Calculated properties

Ag2 Al1 In1 O4 (space group P-3m1, no. 164)
functional: r2SCAN
V/N: 13 Å3/atom

Ba4 Co3 Nb1 O12 (space group P1, no. 1)
functional: r²SCAN+U
V/N: 13 Å3/atom

Ag2 Ge1 Hg1 Se2 Te2 (space group Fmm2, no. 42)
functional: r²SCAN+rVV10
V/N: 29 Å3/atom

Nb1 O5 V1 (space group P4/nmm, no. 129)
functional: r2SCAN
V/N: 13 Å3/atom

Ga1 P3 Sr3 (space group Cmce, no. 64)
functional: r²SCAN+rVV10
V/N: 26 Å3/atom
expt.: volume = 26.57 Å³/atom (200 K, diffraction)

Sr3Co2O4Cl2 (space group I4/mmm)
functional: r²SCAN+U
V/N: 16 Å3/atom

Cr2 Cu1 Ni1 O8 (space group C2/m, no. 12)
functional: r²SCAN+U
V/N: 12 Å3/atom

beta-Li2TiO3 (space group C2/c)
functional: r2SCAN
V/N: 9 Å3/atom
expt.: volume = 8.86 Å³/atom (diffraction)

hydroxylborite (Mg3(BO3)(OH)3)
functional: r2SCAN
V/N: 9 Å3/atom
expt.: volume = 8.27 Å³/atom (diffraction)

Cr2 K3 Na1 O8 (space group P-3m1, no. 164)
functional: r2SCAN
V/N: 16 Å3/atom
expt.: volume = 15.97 Å³/atom (diffraction)

Al1 Ca2 Cr1 O5 (space group Ima2, no. 46)
functional: r²SCAN+U
V/N: 12 Å3/atom

Zr2TiO6 (space group P42/mnm)
functional: r2SCAN
V/N: 12 Å3/atom

Pd3P (space group Pnma)
functional: r2SCAN
V/N: 15 Å3/atom
expt.: volume = 14.35 Å³/atom (diffraction)

Ba3(PSe4)(PO4) (space group P-1)
functional: r2SCAN
V/N: 23 Å3/atom

Ba1 O11 Ta4 (space group R32, no. 155)
functional: r2SCAN
V/N: 13 Å3/atom

CdInSbS (space group R3m)
functional: r²SCAN+rVV10
V/N: 30 Å3/atom

Cs1 F5 Pd2 (space group Imma, no. 74)
functional: r2SCAN
V/N: 17 Å3/atom
expt.: volume = 17.03 Å³/atom (diffraction)

As1 Hg1 P1 (space group R3m, no. 160)
functional: r²SCAN+rVV10
V/N: 25 Å3/atom

Ca2(PO4)Cl (space group Pbcm)
functional: r2SCAN
V/N: 15 Å3/atom
expt.: volume = 14.60 Å³/atom (diffraction)

Bi1 F6 Sr1 (space group R-3m, no. 166)
functional: r²SCAN+rVV10
V/N: 15 Å3/atom

Li2ZnCl4 (space group Fd-3m)
functional: r2SCAN
V/N: 20 Å3/atom
expt.: volume = 19.77 Å³/atom (diffraction)

C3 La2 N6 (space group C2/m, no. 12)
functional: r2SCAN
V/N: 15 Å3/atom

barium chromate (space group Pnma, no. 62)
functional: r2SCAN
V/N: 15 Å3/atom
expt.: volume = 15.38 Å³/atom (diffraction)

S3 Sc1 U1 (space group Cmcm, no. 63)
functional: r2SCAN
V/N: 21 Å3/atom